DFT results

| Compound | Space group | Case | Method | Remark | Result | experiment |
|---|---|---|---|---|---|---|
| triclinic Sb6SeTe8 | #1 | V_Sb^{0} (site 1 of 6), 30-atom simulation cell, with respect to the elemental phases | PBE+D3(BJ) | doubtful | energy of formation 1.4 eV | - |
| orthorhombic Bi3Mg2O12Sb | #35 | - | r2SCAN | - | S-wave velocity of the polycrystalline material 3.238 km s⁻¹; Debye temperature ΘD from the average sound velocity 465.0 K | - |
| delafossite LaCuO2 | R-3m | (11-20) surface, 3.9 Å film | HSE06 | - | E_vac − E_VBM 5.1 eV | - |
| hexagonal NaBeAs (sodium beryllium arsenide) | #194 | (11-20) slab, t_film = 3.8 Å | SCAN | - | CBM depth below vacuum 2.3 eV | - |
| cubic Sc3TiN4 (scandium titanium nitride) | #221 | - | PET-OMat-S (machine-learned potential) | - | incompressibility 204 GPa | - |
| wurtzite-derived magnesium germanium nitride | - | - | PBE0@PBE | - | calculated band gap Eg 4.7 eV | MgGeN2 (Pna21): band gap = 4.28 eV (film, optical transmittance) |
| orthorhombic Ba3AlAs3 (barium aluminum arsenide) | #64 | Cu_i^{0}, 28 atoms per supercell | PBEsol | - | greatest distance moved by any host atom 0.666 Å | - |
| monoclinic Ge3Ni2Pd2Si | #6 | Al_Si, substitution level 1/4 | optB88-vdW | - | average DOS within approximately ±0.4 eV of the Fermi level 0.327 states/eV per atom | - |